Computed values

YGe$_3$ (Cmcm), at 6 gigapascals by GGA-PBEsol → atomic volume 19 Å^3/atom
W3ReS8 (P-6m2, no. 187), (0001) biaxial strain, ε = +1.5% by r2SCAN+D3(BJ) → atomic volume 18 Å^3/atom
Ta$_5$Cr$_4$Mo (P4/mmm) by r2SCAN+rVV10 → atomic volume 15 Å^3/atom
NiPbCl$_6$ (R$\bar{3}$) by optB88-vdW → atomic volume 24 Å^3/atom
rhombohedral LaCuO$_3$ by PET-MAD-S 1.6 (machine-learned potential) → atomic volume 11 Å^3/atom; vs measured: volume 11.54 Å³/atom (diffraction)
Mg$_3$PN$_3$ (P6$_3$/mmc), at 6 gigapascals by PBEsol+D3(BJ) → atomic volume 12 Å^3/atom
CsNa2TaSe4 (I-42m) by LDA → atomic volume 30 Å^3/atom
B$_6$As$_5$Sb (Pm), under biaxial strain of -1% in the (100) plane by HSE → atomic volume 14 Å^3/atom
ZnTaNi$_2$ (P4/mmm) by HSEsol → atomic volume 13 Å^3/atom
Ga4Al4Sb5As3 (P3m1), -2.25% biaxial strain in the (11-20) plane by GGA-PBEsol → atomic volume 26 Å^3/atom
Ti$_5$GeSi$_2$ (I4/mcm) by r²SCAN → atomic volume 16 Å^3/atom
HfSiSe (hafnium silicon selenide) (P4/nmm) by GGA-PBEsol → atomic volume 18 Å^3/atom; vs measured: volume 18.27 Å³/atom (diffraction)
Fe$_2$Co$_2$Cu$_5$Au$_3$ (Cm) by MACE-MPA-0 (machine-learned potential) → atomic volume 14 Å^3/atom
Ag6BiPO8 (R3) by GGA-PBEsol → atomic volume 14 Å^3/atom
Ca$_2$BiI (R$\bar{3}$m) by LDA → atomic volume 33 Å^3/atom
MgZnO$_2$ (I$\bar{4}$2d), under biaxial strain of -0.75% in the (001) plane by MACE-MPA-0 (machine-learned potential) → atomic volume 12 Å^3/atom